{"formula": "Ba₂CdSb₂", "sg": "Cmc2₁, no. 36", "xc": "HSE06", "formation energy from the elements [eV per atom]": -1.04}
{"formula": "Ca4Ni4Pb", "sg": "C2/m", "xc": "r2SCAN+rVV10", "formation energy from the elements [eV per atom]": -0.15}
{"formula": "Co3Ni5", "sg": "Pmm2", "xc": "r²SCAN", "formation energy from the elements [eV per atom]": 0.00}
{"formula": "Mg2TaO3", "sg": "P-3m1", "xc": "rSCAN", "remark": "doubtful: it includes the strain energy of another functional's geometry", "formation energy from the elements [eV per atom]": -2.50}
{"formula": "Ca₂LaScCu₂Se₆", "sg": "Pm, no. 6", "xc": "HSE06", "formation energy from the elements [eV per atom]": -1.67}
{"formula": "B1 ScP", "xc": "PET-OMAD-S (machine-learned potential)", "formation energy from the elements [eV per atom]": -1.55, "lab value": "formation enthalpy = -343 kJ/mol (298 K, Knudsen effusion at 1767-2209 K)"}
{"formula": "Mg2Sc2S3Te2", "sg": "P-3m1", "xc": "rev-vdW-DF2", "formation energy from the elements [eV per atom]": -1.29}
{"formula": "Sn₃TiTe₈", "sg": "C2/m, no. 12", "xc": "r2SCAN+rVV10", "remark": "doubtful: it includes the strain energy of another functional's geometry", "formation energy from the elements [eV per atom]": -0.28}
{"formula": "Ir3Rh3Pt2Al8", "sg": "Fmm2", "case": "Fmm2 order with 57% unlike pairs", "xc": "LDA+SOC", "remark": "doubtful: it includes the strain energy of another functional's geometry", "formation energy from the elements [eV per atom]": -0.98}
{"formula": "Li₃AcAs₂", "sg": "P3̄m1, no. 164", "xc": "MS0", "formation energy from the elements [eV per atom]": -1.05}
{"formula": "MgZrTe2", "sg": "P63/mmc", "xc": "SOGGA11", "formation energy from the elements [eV per atom]": -1.11}
{"formula": "ZnPb₄Se₄Te", "sg": "I4mm, no. 107", "xc": "r²SCAN", "formation energy from the elements [eV per atom]": -0.55}